Calculations on an atomically thin sheet of Hf3TiS8 in P-3m1, trigonal (1 layer) with PET-OMAD-S+D3(BJ) (machine-learned potential) yield a cleaving energy of 0.7 J m⁻².

With MACE-MPA-0 (machine-learned potential), we obtain for Cs2Au2I5Cl in I4mm an average volume per atom of 44 Å^3/atom.

Calculations on the (010) facet of AgAl3 in C2/m, monoclinic (5.9 Å film) with PBE+D3(BJ) yield a work function of 4.5 eV.

With MACE-MPA-0 (machine-learned potential), we obtain for a Sn_In center in In3ScAl2N6 in P31m, trigonal (1 in 9) a substitution energy of 0.2 eV.

With DFT (r2SCAN), we obtain for the (010) facet of W3MoSi8 in Cmmm, orthorhombic (11.7 Å film) a work function of 4.6 eV.

Calculations on Pb substituting for In in AuAgIn in F-43m (1 in 8) with DFT (PBEsol) yield a length of lattice vector a of 6.387 Å, an average of the 4 shortest interatomic distances from the doping site of 2.809 Å and a lattice volume change on a per-atom basis of 0.874 %.

With MS2, we obtain for Cs2TeSe4 in C2/m, monoclinic a CBM effective mass of 0.45 m_e.

Calculations on an atomically thin sheet of W2MoS5Se in Cm, monoclinic (2 layers) with LAK yield a calculated band gap of 1.4 eV.

With DFT-LDA, we obtain for Sr4Al3GaSi4H4 in P3m1, trigonal a calculated band gap of 0.2 eV.

Calculations on a neutral Li interstitial in rock-salt CdS in Fm-3m (32-atom cell, Cd-rich) with BLYP (remark: doubtful: it includes the strain energy of another functional's geometry) yield a formation energy E_f of -0.2 eV.

With hybrid DFT (HSE06), we obtain for Cs2TlGaCl3F3 in R3m a calculated band gap of 2.1 eV.

Calculations on an atomically thin sheet of tetradymite-type Sb2SeTe2 in R-3m, rhombohedral (2 layers) with PBE+D3 yield a conduction band minimum below the vacuum level of 4.4 eV.

With DFT (PBE), we obtain for Hf substituting for Ti in a sheet of TiSe2 (1 in 12) a valence band maximum below the vacuum level of 5.4 eV.

With DFT (r2SCAN), we obtain for MgS2 in R-3m, rhombohedral an average volume per atom of 21 Å^3/atom.

Calculations on the (110) facet of KFe2S3 in Cmcm, orthorhombic (13.3 Å film) with DFT-LDA (remark: doubtful: it includes the strain energy of another functional's geometry) yield a surface formation energy of 0.3 J m⁻².

With PBE+D3(BJ), we obtain for an atomically thin sheet of CrI3 in P3112, trigonal (1 layer) a largest on-site spin moment of 2.927 Bohr magnetons.

With DFT (PBE), we obtain for the (0001) surface of GdH3O3 in P63/m (7.2 Å film) a calculated band gap of 3.4 eV.

Calculations on a neutral Li vacancy in Li2HfF6 in P-31m (27-atom cell, from the pure elements) with DFT-LDA (remark: doubtful: it includes the strain energy of another functional's geometry) yield a formation energy E_f of 7.8 eV.

Calculations on ZrSnO4 in I41/amd, tetragonal with DFT (PBEsol) yield a formation enthalpy of -2.4 eV atom⁻¹.

With DFT (PBEsol), we obtain for CoAg in P4/nmm, tetragonal a formation enthalpy of 0.2 eV atom⁻¹.

With DFT (PBE), we obtain for an atomically thin sheet of PbBr2 in R-3m, rhombohedral (2 layers) a calculated band gap of 2.7 eV. Measurements on bulk PbBr2 (Pnma) find a band gap of 4.1 eV (8 K, two-photon excitation spectroscopy).

With DFT (PBE), we obtain for the (010) surface of W4Mo in Fmmm (9.0 Å film) a surface formation energy of 3.2 J m⁻².

Calculations on Sm in P63/mmc, hexagonal with DFT (PBE) yield an average volume per atom of 39 Å^3/atom. In experiments on it, the volume is 33.79 Å³/atom (diffraction).

Calculations on a Si_P center in Ga4As3P in P-43m, cubic (1 in 4) with DFT-LDA yield a calculated width of the largest electronic gap close to E_F of 0.631 eV and a calculated gap between the highest occupied and lowest unoccupied levels of 0.000 eV. In experiments on Ga4As3P (alloy, F-43m), the band gap is 1.72 eV (film, photoluminescence).